r2SCAN meta-GGA gives a neutral Rh-on-Ru antisite (Rh<sub>Ru</sub>) (site 11 of 11) in Ru<sub>15</sub>Rh (#38) (48-atom supercell) a mean outward relaxation of the nearest neighbours around the defect of 0.010 Å and a displacement d<sub>max</sub> of the most displaced host atom of 0.016 Å.
HSEsol gives TiAgZnIn (#99) a calculated energy gap of 0.00 eV.
PBEsol+DMFT gives a Fe atom occupying a Ru lattice site (Fe<sub>Ru</sub>) in Ca<sub>2</sub>RuNiGe<sub>2</sub> (#115) (site fraction 1/4) a largest screened d-shell local moment in the paramagnetic phase of 1.469 μB and an instantaneous d-shell moment (maximum over sites) of 2.141 μB.
GGA-PBEsol gives a Co atom occupying a Si lattice site (Co<sub>Si</sub>) (site 3 of 7) in Ge<sub>5</sub>Si<sub>7</sub> (#25) (site fraction 1/28) a calculated electronic gap between occupied and empty levels of 0.000 eV.
r2SCAN+SOC gives TaMo<sub>10</sub> (#12) (remark: doubtful: it includes the strain energy of another functional's geometry) a formation energy per atom of -0.05 eV per atom.
r2SCAN meta-GGA predicts that BeZnTeS (Cm) has a conduction-band effective mass of 0.40 m₀.
PET-OMat-S (machine-learned potential) predicts that Ge substituting for Co in B2 CoGa (Pm-3m) (1 in 16) has a substitution energy of 2.58 eV.
PBEsol+DMFT gives FePt<sub>2</sub>Ni<sub>6</sub> (#12) a calculated energy gap of 0.00 eV.
GGA-PBEsol predicts that KCl<sub>2</sub>F (#123) has a conduction-band effective mass of 0.48 m₀.
WC predicts that a Hg atom occupying an Au lattice site (Hg<sub>Au</sub>) (next to 2 Au and 8 Cu) in Au<sub>5</sub>Cu<sub>4</sub>Al (#123) (site fraction 1/20) has an electronic density of states near the Fermi level (within about 0.4 eV) of 0.271 states/eV per atom.
r2SCAN+SOC predicts that Ta<sub>9</sub>Re<sub>2</sub>Si<sub>16</sub> (#1) (closely spaced impurity pair) has an electronic density of states near the Fermi level (within about 0.4 eV) of 0.319 states/eV per atom.
HSE06 hybrid DFT predicts that a Sn atom occupying a Ga lattice site (Sn<sub>Ga</sub>) in SrGaSiH (#156) (site fraction 1/9) has a calculated largest energy gap near the Fermi level of 0.786 eV and a calculated electronic gap between occupied and empty levels of 0.000 eV.
HLE17 gives Er substituting for Nb in B-Nb2O5 (C2/c) (1 in 8) a total magnetic moment per cell of 3 μB and a maximum local spin moment of 2.743 μB.
r2SCAN meta-GGA gives a neutral Pd vacancy (V<sub>Pd</sub>) (site 1 of 5) in Pd<sub>14</sub>AuBi (#123) (32-atom supercell) a mean outward relaxation of the nearest neighbours around the defect of -0.053 Å and a displacement d<sub>max</sub> of the most displaced host atom of 0.084 Å.
HSE03 gives the (110) surface plane of CaZrIr<sub>2</sub> (#123) (9.1 Å slab) (remark: doubtful: it includes the strain energy of another functional's geometry) a specific surface energy of 1.69 J/m^2.
HSE12 gives a neutral As vacancy (V<sub>As</sub>) in Nb<sub>4</sub>NiAs (#124) (24-atom supercell) an electronic density of states near the Fermi level (within about 0.4 eV) of 0.634 states/eV per atom.
MS-B86bl gives the (110) surface plane of TiPd<sub>2</sub>In (#225) (9.0 Å slab) a work function φ of 4.10 eV.
Measurements on CdGeO3 (C2/c) find a volume of 12.98 Å³/atom (diffraction). HSE06 hybrid DFT gives cadmium metagermanate (#15) a volume of 13.2 Å³/atom.
rVV10 gives a sheet of Zr2TiMoSe8 (C2/m) (1 layer) a formation energy per atom of -0.86 eV per atom.
TASK gives Co<sub>2</sub>Ni<sub>6</sub>SiGe<sub>3</sub> (#6) an electronic density of states near the Fermi level (within about 0.4 eV) of 0.553 states/eV per atom.
r2SCAN meta-GGA predicts that Ti(W) in NbWMn4 (F-43m) (site fraction 1/4) (remark: doubtful) has an electronic density of states near the Fermi level (within about 0.4 eV) of 0.939 states/eV per atom, a spin polarisation in the vicinity of the Fermi level of 38.01 %, a total magnetic moment per cell of 24.55 μB and a maximum local spin moment of 1.887 μB.
DFT-LDA gives a Bi atom occupying a Si lattice site (Bi<sub>Si</sub>) (site 2 of 5) in Si<sub>4</sub>C (#44) (site fraction 1/40) (remark: doubtful: it includes the strain energy of another functional's geometry) a substitution energy of 3.30 eV.
GGA-PBEsol predicts that the (11-20) surface plane of Y<sub>3</sub>C (#166) (5.3 Å slab) has a specific surface energy of 1.31 J/m^2.
r2SCAN meta-GGA gives FePdNi (#187) a unit cell dimension a of 4.115 Å, a lattice parameter c of 2.595 Å, a calculated density of 9.641 g/cm³, an average nearest-neighbor distance ⟨d<sub>NN</sub>⟩ of 2.449 Å and a mean nearest-neighbour (NN) distance of iron for a coordination number of 11 of 2.596 Å.